Computed values

Sr$_3$Sn (#176) was studied in r²SCAN, where its formation energy equals -0.49 eV/atom.
BaV$_4$O$_6$ (#123) was studied in r²SCAN, where its volume equals 11.0 Å³/atom.
Within r²SCAN, the (010) surface of Th$_2$BC (#63) is found to have a surface energy of 0.85 J/m2.
Within r2SCAN+rVV10, Ge$_5$OSe$_4$ (#11) is found to have a density of 5.19 g/cm³, an energy above competing phases of 104 meV/atom, a cohesive energy of 3.77 eV/atom and a states at Fermi level of 0.07 per eV per atom.
Ba2NbMoO6 (I41/amd) (double counting: fixed, bands: r2scan, kelvin: 600) was studied in r2SCAN+DMFT at 600 K with a fixed double counting, where its magnetic ions' share of the states at the poorer edge of the gap by DMFT, taken as 0 if there is no gap or a wide band sets it equals 0.00 %.
Zr$_2$WO$_7$ (#12) was studied in r2SCAN+rVV10, where its formation energy equals -3.05 eV/atom.
Ba$_3$Nb$_2$Mo$_2$O$_{12}$ (#43) (double counting: following, bands: r2scan, kelvin: 600) was studied in r2SCAN+DMFT at 600 K, where its magnetic ions' share of the states at the poorer edge of the gap by DMFT, taken as 0 if there is no gap or a wide band sets it equals 0.00 %.
In$_2$Ge$_2$S$_3$ (#8) was studied in r2SCAN+rVV10, where its volume equals 25.1 Å³/atom.
Within r²SCAN, WB$_2$O$_5$ (#14) is found to have a magnetic moment of 0.00 μB/atom.
Within r²SCAN, TiMo4Ga2 (Pm) is found to have a density of 8.95 g/cm³, an energy above competing phases of 5 meV/atom, a cohesive energy of 4.97 eV/atom and a states at Fermi level of 0.39 per eV per atom.
Within r2SCAN+rVV10, the (001) surface of Bi$_2$Fe$_3$O$_7$ (#4) is found to have a surface energy of 1.02 J/m2.
Within r2SCAN+U, NiTeO$_4$ (#109) is found to have a magnetic moment of 0.00 μB/atom.
When TiO2 (P42/mnm) is measured, the volume is 10.39 Å³/atom (300 K, diffraction). Within r²SCAN, titanium(IV) oxide (#14) is found to have a volume of 10.3 Å³/atom.
Within r²SCAN, Fe$_2$Ni (#139) is found to have a volume of 11.4 Å³/atom.
Within r2SCAN+rVV10, SnTeO4 (I4/mcm) is found to have a formation energy of -1.22 eV/atom.
C$_6$Bi$_{11}$ (#164) (treated as non-magnetic) was studied in r2SCAN+rVV10, where its formation energy equals 0.08 eV/atom.
Within HSE06, NaCdP (#129) is found to have a calculated least direct gap of 0.92 eV.
In experiments on Ni2O3 (phase not stated), the density is 4.84 g/cm³. nickelic oxide (#167) was studied in r²SCAN, where its density equals 6.17 g/cm³, its cohesive energy equals 4.63 eV/atom and its states at Fermi level equals 0.32 per eV per atom.
Within diffusion Monte Carlo on cohesion (with LDA's fixed nodes), Cs26B2P6Te7 (P-3) is found to have a cohesive energy by diffusion Monte Carlo of 2.40 eV per atom.
Within r2SCAN+U, Cu$_2$Si$_2$O$_7$ (#146) is found to have a volume of 14.2 Å³/atom.
Cr2GeSe6Zr (Fdd2) was studied in r²SCAN, where its formation energy equals -0.89 eV/atom.
YAlB$_2$O$_6$ (#15) was studied in r²SCAN, where its formation energy equals -3.13 eV/atom.
ScFeP (#62) was studied in r²SCAN, where its largest atomic moment equals 2.44 μB, its magnetisation equals 0.54 T, its size of the spin polarisation at Fermi level equals 69 % and its lead of parallel spins over the best other order equals 47 meV per magnetic atom.
La$_3$Mg$_4$Sb$_5$O$_{21}$ (#1) was studied in r2SCAN+U, where its volume equals 12.7 Å³/atom.